Band gap: calculated and measured

### Sr3Rh8B6 (Fmmm)
| source | value | notes |
|---|---|---|
| r²SCAN | 0.00 eV | calculated |
| lab | 0 eV | a metal, no gap |

### CuRhO2 (R-3m)
| source | value | notes |
|---|---|---|
| GLLB-SC | 1.24 eV | calculated |
| LDA | 0.25 eV | calculated |
| r2SCAN+U | 0.94 eV | calculated |
| GGA-PBEsol | 0.23 eV | calculated |
| GGA-PBE | 0.22 eV | calculated |
| lab | 1.9 eV | optical gap, roughly, at an unstated temperature, by diffuse reflectance, on a powder |

### monoclinic SiAs (C2/m)
| source | value | notes |
|---|---|---|
| r²SCAN | 1.47 eV | calculated |
| rVV10 | 0.81 eV | calculated |
| HSE06 | 1.53 eV | calculated |
| GW (G₀W₀@r2SCAN) | 1.76 eV | calculated |
| LDA | 0.56 eV | calculated |
| lab | 1.45 eV | powder, diffuse reflectance |

### CeNi9Si4 (I4/mcm)
| source | value | notes |
|---|---|---|
| r²SCAN | 0.00 eV | calculated |
| lab | 0 eV | a metal, no gap |